DFT results

According to PBEsol, AuCo3In4 in P3m1 has a D(E) averaged from about 0.2 eV below to about 0.2 eV above EF of 0.891 states/eV per atom, a degree of spin polarisation around EF of -54.72 % and a largest on-site spin moment of 1.652 Bohr magnetons.
According to PET-OMat-S+D3(BJ) (machine-learned potential), ZrSSe in C2/m has a lowest optical phonon frequency at Γ (imaginary shown as negative) of 67.86 cm-1.
In the lab, CdSe (F-43m) shows a band gap of 1.7 eV (sphalerite, 300 K, direct). At the GW (G₀W₀@PBEsol) level, zinc-blende CdSe in F-43m shows a calculated minimum vertical band gap of 1.309 eV.
At the SevenNet-l3i5 (machine-learned potential) level, L10 FePt shows a lowest optical phonon frequency at Γ (imaginary shown as negative) of 127.8 cm-1.
At the r2SCAN+D3(BJ) level, PAsO4 in Pnma (-3% isotropic strain within the (100) plane) shows a conduction-band effective mass of 1.19 m₀.
At the MACE-MPA-0 (machine-learned potential) level, CrAlHfN3 in I4mm shows a volume per atom of 10 Å3/atom.
According to PBE, GaAl2N3 in P3m1 (+0.75% isotropic strain within the (10-10) plane) has a volume per atom of 11 Å3/atom.
In experiments on C (Fd-3m), the volume is 5.67 Å³/atom (303 K, diffraction). According to RPBE+SOC, bct C in I4/mmm has a volume per atom of 6 Å3/atom.
At the r2SCAN+rVV10 level, WHfS3Se in P3m1 (at the lattice parameters of WTiS3Se) shows a D(E) averaged from about 0.2 eV below to about 0.2 eV above EF of 0.213 states/eV per atom.
According to PBE, Ru5Rh in C2/m has a D(E) averaged from about 0.2 eV below to about 0.2 eV above EF of 1.063 states/eV per atom.
Experimentally, CuBr (cubic, F-43m) has a band gap of 2.94 eV (300 K, direct). According to HSEsol, β-CuBr in P6_3mc has a calculated band-gap energy of 2.0 eV.
According to MS2, CdRuP2 in R3m has an average electron speed at the Fermi level of 3.648 10⁵ m/s.
At the PBEsol level, orthorhombic Ti3Sn (uniaxial strain ∥ [010]: -1%) shows a D(E) averaged from about 0.2 eV below to about 0.2 eV above EF of 0.947 states/eV per atom, an E_strained − E_unstrained of 1.020 meV/atom and an axial stress under uniaxial loading (tensile positive) of -1.221 GPa.
At the r²SCAN level, CeHgSn in P6_3mc (remark: doubtful: it includes the strain energy of another functional's geometry) shows a formation energy per atom of -0.5 eV per atom.
According to PBE+U, EuNi5As3 in Cmcm has a formation energy per atom of -0.5 eV per atom.
At the r²SCAN level, GeSi3O8 in C2/m (-0.5% isotropic strain within the (100) plane) shows a calculated band-gap energy of 4.4 eV.